Calculated properties

## WSeS (C2/m)
r2SCAN+D3(BJ)-ATM results
average volume per atom: 20 A^3/atom

## ordered Sn0.25Ge0.75O2 (C2/m)
rigid-ion Morse (force field) results
average volume per atom: 10 A^3/atom

## WSeTe (P63mc)
rVV10 results
average volume per atom: 24 A^3/atom

## SnSSe (Cm)
PBE+D3(BJ) results
average volume per atom: 24 A^3/atom

## Cd2Zn4S3Te3 (Cm)
MACE-MPA-0 (machine-learned potential) results
average volume per atom: 27 A^3/atom

## Fe4Ni (Fmmm)
PET-OMat-S (machine-learned potential) results
average volume per atom: 11 A^3/atom

## Ba4Sn3PbS8 (P1)
GGA-PBE results
average volume per atom: 31 A^3/atom

## Y2CaSe4 (Fd-3m)
GGA-PBEsol results
average volume per atom: 30 A^3/atom

## PdPtHgTe3 (C2/m)
GGA-PBEsol results
average volume per atom: 24 A^3/atom

## ordered Sc0.75Al0.25N (R-3m)
r2SCAN+D3(BJ)-ATM results
average volume per atom: 11 A^3/atom

## Tl3GaAl4 (R-3m)
MACE-MPA-0 (machine-learned potential) results
average volume per atom: 23 A^3/atom

## Co3NiSi2 (Pm)
GGA-PBEsol results
average volume per atom: 10 A^3/atom

## ordered Mg0.5Cd0.5O (P-4m2)
GGA-PBEsol results
average volume per atom: 14 A^3/atom

## ordered InAs0.25P0.75 (Amm2)
LDA results
average volume per atom: 25 A^3/atom

## Mg4PBr5 (P-62m)
r²SCAN results
average volume per atom: 28 A^3/atom

## ordered ReMoS1.5SeTe1.5 (Cm)
PBE+D3(BJ) results
average volume per atom: 20 A^3/atom

## ordered Sc0.5Ga0.25Al0.25N (Cm)
r²SCAN results
average volume per atom: 10 A^3/atom

## ordered Mg0.5Zn0.5 (Pmma)
r²SCAN results
average volume per atom: 17 A^3/atom

## ordered Pt5InAs0.5P0.5 (Pmmm)
PET-OMat-S (machine-learned potential) results
average volume per atom: 16 A^3/atom

## Mg2CdZn3O6 (P31m)
r²SCAN results
average volume per atom: 12 A^3/atom

## ordered Si0.5Sn0.125Ge0.375 (P2_1/m)
PET-MAD-S 1.6 (machine-learned potential) results
average volume per atom: 23 A^3/atom

## HfZrTiGeO8 (Pmmm)
MACE-MPA-0 (machine-learned potential) results
average volume per atom: 12 A^3/atom

## TiCoSi (Pnma)
MACE-MPA-0 (machine-learned potential) results
average volume per atom: 13 A^3/atom

## Co2PBr (P-6m2)
PET-OMat-S (machine-learned potential) results
average volume per atom: 14 A^3/atom

## Li2SbNbO6 (R3)
MACE-MPA-0 (machine-learned potential) results
average volume per atom: 11 A^3/atom

## α-quartz SiO2 (P3221)
non-SCC DFTB (tight binding) results
average volume per atom: 12 A^3/atom
measured: volume = 12.55 Å³/atom (diffraction)

## AgCrS2 (R3m)
GGA-PBE results
average volume per atom: 19 A^3/atom
measured: volume = 17.93 Å³/atom (4 K, diffraction)

## S (P3_221)
PET-OMAD-S+D3(BJ) (machine-learned potential) results
average volume per atom: 20 A^3/atom
measured: S (Fddd): volume = 25.78 Å³/atom (diffraction)

## zincblende HgSe (F-43m)
r2SCAN+D3(BJ) results
average volume per atom: 29 A^3/atom
measured: volume = 28.07 Å³/atom (diffraction)

## TiPdSi2 (Pmc2_1)
PET-OMat-S (machine-learned potential) results
average volume per atom: 15 A^3/atom

## K3TlCl4 (Pm-3m)
GGA-PBE results
average volume per atom: 33 A^3/atom

## Ni
MACE-MPA-0 (machine-learned potential) results
average volume per atom: 11 A^3/atom
measured: volume = 10.94 Å³/atom (diffraction)